Crystal	Space group	Case	Theory	Remark	Result	lab value
ordered Ga0.5Al0.5N	P3m1	-1.5% axial strain in the [0001] direction	PBE	without LO-TO splitting	highest zone-center phonon 702 cm-1	-
CuPt-ordered InGaP2	R3m	-1.2% biaxial strain in the (10-10) plane	HSE06@PBE	-	computed band gap 1.26 eV	unstrained Ga0.5In0.5P (CuPt-ordered, R3m): band gap 1.85 eV (298 K, ordered alloy, smallest gap observed)
BaZnSbF	P4/nmm	-	PBE	-	bulk modulus 41 GPa	-
ordered LiCl0.75Br0.25	Cmmm	-1% axial strain in the [100] direction	revPBE	-	energy relative to the unstrained cell 0.286 meV/atom; uniaxial stress, positive in tension -0.430 GPa	-
Ti4PdPt3Sn4	P-43m	-	r2SCAN	-	hole mass (harmonic mean over directions) 0.734 m_e	-
MgO	-	+3% (111) biaxial strain	LAK	-	volume 9.7 Å³/atom	unstrained MgO (Fm-3m): volume 9.33 Å³/atom (diffraction)
Li3La	Fm-3m	-	SCAN	-	density of states within about 0.2 eV of the Fermi level 1.081 states/eV per atom; mean Fermi velocity 2.359 10⁵ m/s	-
YScAl2N4	Cm	-	PBE	-	hole mass (harmonic mean over directions) 0.521 m_e	-
Fe	Fm-3m	-	WC	doubtful	largest spin moment on one atom 0.000 μB	Fe (γ (fcc), Fm-3m): ordered moment 0.7 μB (for Fe, approximate, metastable γ-Fe at low temperature)
ordered Si0.5Ge0.5	P3m1	-	GFN1-xTB (tight binding)	-	volume 23.2 Å³/atom	-
Ti3Se4Te2	P-3m1	-	LAK	doubtful: it includes the strain energy of another functional's geometry	formation energy -0.94 eV/atom	-
NaNbO3	R3m	-	PBEsol	-	formation energy -2.59 eV/atom	NaNbO3 (orthorhombic, Pbcm): formation enthalpy -1287 kJ/mol, or -2.668 eV/atom (298 K)
Sr2BiAsO6	I4/m	-	HSE06@PBE	-	computed smallest direct gap 3.687 eV	-
PbCdSeTe	R3m	at 8 GPa	PBE	-	lowest optical phonon at the zone centre (negative if imaginary) 77.66 cm⁻¹	-
In2PAs	P-4m2	-1.5% biaxial strain in the (001) plane	PET-OMAD-S (machine-learned potential)	-	volume 26.4 Å³/atom	-
K4NaAgCl6	Cmmm	-	PBE	doubtful	hole mass (harmonic mean over directions) 1.905 m_e	-
GaAlP2	P3m1	on the lattice of GaAlAs2	SevenNet-l3i5+D3(BJ) (machine-learned potential)	-	elastic constant C44 34.79 GPa; Poisson's ratio (Hill average) 0.154; longitudinal speed of sound in a polycrystal 5.857 km/s; transverse speed of sound in a polycrystal 3.747 km/s; elastic Debye temperature 431.8 K	-
La2Cl3I3	Amm2	+1.5% uniaxial strain along [100]	HSEsol	-	computed band gap 2.75 eV	-
Ga2GeSiO7	Cm	-	AM05	doubtful	hole mass (harmonic mean over directions) 2.083 m_e	-
SrGa2Se4	Cccm	+2.4% biaxial strain in the (010) plane, other dimensions held	r2SCAN	-	computed band gap 2.23 eV	-
NbMnN	I41md	-1% (001) biaxial strain	PBEsol	-	strain normal to the (001) plane 1.243 %	-
CoCuAl2	P3m1	-	EAM (force field)	doubtful: it relaxed to a cell whose proportions differ from the given one's by over 8%	volume 14.0 Å³/atom	-
TiSiO4	Cmmm	-	HSE06	-	computed band gap 2.68 eV	-
WNiSi2	P4/mmm	-	PBE	doubtful: it includes the strain energy of another functional's geometry	formation energy -0.11 eV/atom	-
MnRuPd2	Pmmm	-	PET-OMat-S (machine-learned potential)	not the ground state	bulk modulus 170 GPa	-
ZrTi4N5	Immm	-1% biaxial strain in the (001) plane	PBE	-	volume 10.0 Å³/atom	-
Li4TiCO6	C2	-1% biaxial strain in the (001) plane	MACE-MPA-0 (machine-learned potential)	-	energy relative to the unstrained cell 0.787 meV/atom; mean in-plane stress, positive in tension -1.228 GPa	-
PtPdGeSi	P21/m	-	PBE	-	density 10.42 g/cm³; mean distance to the nearest neighbour 2.470 Å; lattice constant a 5.705 Å; lattice constant b 3.632 Å; lattice constant c 6.188 Å; β of the conventional cell 90.05 °	-
AgInV2O6	P4/mmm	at a pressure of 16 GPa	PET-OMat-S (machine-learned potential)	-	volume 10.6 Å³/atom	-
Mg2SnSiN4	I-4	-3% (001) biaxial strain	SevenNet-l3i5 (machine-learned potential)	-	volume 12.2 Å³/atom	-
MgTa2O6	P42/mnm	-	RPBE	doubtful: the k-points may have missed a band edge, or a crossing of bands	electron effective mass 1.69 m_e	-
Al2B3N2P3	Cm	+3% [010] uniaxial strain, lateral dimensions fixed	LDA	doubtful	energy relative to the unstrained cell 10.15 meV/atom	-